Computed values

| crystal | symmetry | system | functional | remark | result | lab value |
|---|---|---|---|---|---|---|
| Y2AgGe | Amm2 | - | r2SCAN+rVV10 | - | mean atomic volume 23.9 Å3/atom | - |
| MgAgAl | Cmcm | - | LDA | - | calculated band-gap energy 0.00 eV | - |
| hafnium monosulfide | P6_3/mmc | - | AM05 | - | mean atomic volume 16.3 Å3/atom | - |
| K2InH5 | P4/mmm | - | PBEsol+D3(BJ) | - | mean atomic volume 15.9 Å3/atom | - |
| ordered Y3Sn0.5Si0.5C | Fm-3m | - | WC | - | mean atomic volume 22.0 Å3/atom | - |
| CsRb4AgO2Te | P4/mmm | - | r2SCAN+D4 | doubtful | electron effective mass m* 0.65 mₑ | - |
| PtPd2In3 | P4/mmm | - | HSE06 | - | calculated band-gap energy 0.00 eV | - |
| GdScO2 | R-3m | at 12 GPa | r2SCAN | without LO-TO splitting | highest optical phonon frequency at Γ 692 1/cm | - |
| Al6AsP3Sb2 | P1 | - | HSE12s | - | calculated band-gap energy 1.33 eV | - |
| SrLa2O4 | Cmcm | - | HSE06 | - | calculated min. direct gap 4.092 eV | - |
| Cu3VSe3Te | R3m | on the lattice of Cu3NbSe3Te | vdW-DF-C09 | - | calculated band-gap energy 0.68 eV | - |
| Rb2SeI4 | I4/mmm | - | r2SCAN | without LO-TO splitting | highest optical phonon frequency at Γ 140 1/cm | - |
| Si2I | R-3m | - | HSE06 | - | calculated min. direct gap 1.552 eV | - |
| IrRhPt10 | I4/mmm | - | PET-OMAD-S (machine-learned potential) | - | minimum optical phonon frequency ω_min at the Γ point (imaginary modes negative) 51.43 1/cm | - |
| La2ScAu | P4mm | - | vdW-DF | - | DOS near EF (about ±0.2 eV) 1.534 states/eV per atom; mean carrier speed at the Fermi energy 2.588 10⁵ m/s | - |
| Ga2BSb3 | P3m1 | - | LDA | - | formation energy per atom 0.19 eV per atom | - |
| ZrAu4 | I4/m | - | HSE06 | - | mean atomic volume 18.0 Å3/atom | - |
| hexagonal delafossite YCuO2 | - | +0.8% biaxial strain in the (10-10) plane | WC | - | mean atomic volume 15.3 Å3/atom | - |
| ZrPtS3Te | P3m1 | -1% biaxial strain in the (0001) plane | r2SCAN+D3(BJ) | - | unit-cell parameter a 3.682 Å; lattice constant c 11.55 Å; mass density 6.248 g/cm^3; average nearest-neighbor distance ⟨dNN⟩ 2.534 Å; shortest center-to-vertex distance in the Pt coordination polyhedron 2.457 Å; first-shell Pt bond distance (max.) 2.598 Å | - |
| FrCsAg2Te2 | P-3m1 | - | HSE06 | - | mean atomic volume 38.9 Å3/atom | - |
| Ga2NP | R3m | +3% biaxial strain in the (0001) plane | BEEF-vdW | - | minimum optical phonon frequency ω_min at the Γ point (imaginary modes negative) 68.15 1/cm | - |
| ordered LiTlS0.5Te1.5 | C2 | -1% biaxial strain in the (001) plane | PBEsol | - | minimum optical phonon frequency ω_min at the Γ point (imaginary modes negative) 34.40 1/cm | - |
| LiInSSe | I212121 | - | HSE06 | - | electron effective mass m* 0.27 mₑ | - |
| HfNbCu | P4/nmm | - | PBEsol | - | bulk elastic modulus 150 GPa | - |
| TiMo3S5Te3 | P3m1 | - | PBEsol | - | DOS near EF (about ±0.4 eV) 0.289 states/eV per atom | - |
| LiH2N | P-42_1m | - | r2SCAN+D3(BJ) | without LO-TO splitting | highest optical phonon frequency at Γ 3432 1/cm | LiH2N (tetragonal lithium amide, I-4): highest zone-centre phonon = 3324 cm⁻¹ (powder, Raman microscopy) |
| ordered ScBr2I0.5Cl0.5 | Cm | - | PET-OMat-S+D3(BJ) (machine-learned potential) | - | bulk elastic modulus 15 GPa | - |
| NbReS3Se | P3m1 | - | rVV10 | - | bulk elastic modulus 51 GPa | - |
| Sc2Ru3Sn | Cmmm | - | PBEsol | - | electrical resistivity at 300 K 12.5 μΩ cm | - |
| CoNi2Cd3 | P4/mmm | - | PET-OMat-S (machine-learned potential) | - | stiffness matrix element C11 112.8 GPa; stiffness matrix element C12 116.0 GPa; stiffness matrix element C13 103.9 GPa; stiffness matrix element C33 123.7 GPa; stiffness matrix element C44 73.66 GPa | - |
| BeAg2SnS4 | I-42m | - | PET-OMAD-S (machine-learned potential) | - | bulk elastic modulus 67 GPa | - |
| Na4H2O2BrCl | Pm | - | r2SCAN+D4 | - | static dielectric constant 6.3 | - |